We ran r2SCAN on Hf2MnCo5B2 in No. 127 and found that its mass per unit volume is 10.66 g/cc, its energy above the lowest-energy combination of other phases is 0 meV atom⁻¹, its atomisation energy per atom is 5.67 eV per atom and its DOS at the Fermi level is 0.27 per eV per atom.
We ran r2SCAN on the (011) surface of Cu2CdZn3Ga2S8 in P1 and found that its E_surf is 0.39 J m⁻².
When YWN2 in P-1 (temperature: 300) is calculated with r2SCAN, the lattice thermal conductivity along [001] at 300 K obtained by solving the BTE with r2SCAN force constants is 12.01 W/mK.
We ran HSEsol on Mg2NbN3 in C2/m and found that its formation energy is -1.19 eV per atom.
We ran HSE06 on Mg2SiSe4 in No. 62 and found that its computed smallest valence-to-conduction band separation at the same k-point is 3.08 eV, its mass per unit volume is 3.97 g/cc and its energy above the lowest-energy combination of other phases is -9 meV atom⁻¹.
When BiInO2 in No. 194 is calculated with r2SCAN, the volume per atom is 16.8 Å3/atom.
When the (101) face of RuSi2 in No. 64 is calculated with PBEsol, the E_surf is 1.76 J m⁻².
When Aurivillius-phase BaBi2Nb2O9 is calculated with DD-r²SCANH with spin-orbit coupling, the computed band gap is 3.19 eV. Experimentally, BaBi2Nb2O9 (I4/mmm) has a band gap of 3.2 eV (powder, UV-visible absorption).
We ran r²SCAN with independent particles and HSE06's gap on BaMnBiF in No. 129 (gap: HSE06, wavelength: 193, thickness: 500) and found that its polarization anisotropy of the absorption onset is 0.79 eV, its absorption coefficient at 193 nm is 116.91 per μm, its maximum theoretical power conversion efficiency (PCE) of a solar absorber layer 500 nm thick is 31.3 % and its independent-particle electronic dielectric constant is 8.12.
When weberite Ca2Sb2O7 is calculated with r2SCAN, the ε∞ is 3.65, the lowest zone-center optical phonon frequency is 81 cm⁻¹, the max. Gamma-point phonon frequency (incl. LO/TO splitting) is 841 cm⁻¹ and the mean polar phonon frequency is 132 cm⁻¹.
When Rb2AgScBr6 in No. 225 is calculated with r2SCAN, the mass per unit volume is 4.09 g/cc, the energy above the lowest-energy combination of other phases is 11 meV atom⁻¹ and the atomisation energy per atom is 3.33 eV per atom.
We ran Boltzmann equation in PET-MAD, on a structure that the potential relaxed and DFT didn't on CuGaS2 in No. 122 (temperature: 300) and found that its proportion of lattice thermal conductivity due to interband phonon tunnelling at 300 K (Boltzmann transport, machine-learned interatomic potential) is 2.13 %, its MLIP-BTE ratio of four-phonon to total scattering for heat-conducting modes at T = 300 K is 16.7 %, its mean free path above which phonons carry half of the heat at 300 K (Boltzmann transport, machine-learned potential) is 152.9 nm, its κL along a at 300 K (MLIP, BTE) is 7.58 W/mK, its bb component of the lattice thermal conductivity tensor at 300 K (BTE with MLIP force constants) is 7.58 W/mK and its lattice thermal conductivity κL in the c direction at 300 K from the phonon BTE with a machine learning interatomic potential is 7.68 W/mK. Experimentally, CuGaS2 (I-42d) has a thermal conductivity of 9.3 W/(m K) (295 K).
We ran r2SCAN on Ni7ZnAs2 in No. 139 and found that its shear modulus of elasticity is 61 GPa and its modulus of elasticity in tension is 164 GPa.
When La3Al5O12 in Ia-3d (temperature: 300, grain: 20, mass of: La, mass: 45.0) is calculated with Boltzmann equation in r²SCAN, with La's mass set to 45, the orientation-averaged phonon thermal conductivity at 300 K from the Boltzmann transport equation using r²SCAN and a modified mass for one element is 8.96 W/mK, the largest eigenvalue of κ_lat (r2SCAN, phonon BTE, T = 300 K, one element's mass altered) is 8.96 W/mK, the κ_lat along the lowest-conductivity axis (T = 300 K, BTE, r²SCAN, mass of one atomic species changed) is 8.96 W/mK, the lattice thermal conductivity anisotropy κ_max/κ_min at 300 K with one element's mass changed (BTE, r2SCAN) is 1.00, the mean phonon thermal conductivity of the isotopically pure crystal at 300 K from the Boltzmann transport equation in r2SCAN, with the mass of one element altered is 9.50 W/mK and the average phonon linewidth-to-frequency ratio at 300 K from the r2SCAN Boltzmann transport equation with the mass of one element modified is 1.23 %.
When AgIn2PSe2 in I-4m2 (carriers: holes) is calculated with HSE06 with spin-orbit coupling where it matters, at 300 K, the HSE06 hole DOS mass is 0.55 m_e.
When ScCrSbO6 in No. 9 is calculated with Boltzmann equation in r²SCAN+U (remark: without scattering by spins), the maximum-to-minimum directional phonon thermal conductivity ratio at 300 K from r²SCAN+U is 1.33, the lattice thermal conductivity along the least conductive direction at 300 K (r2SCAN+U) is 5.50 W/mK and the orientation-averaged phonon thermal conductivity at T = 300 K from r²SCAN+U Boltzmann transport calculations is 6.54 W/mK.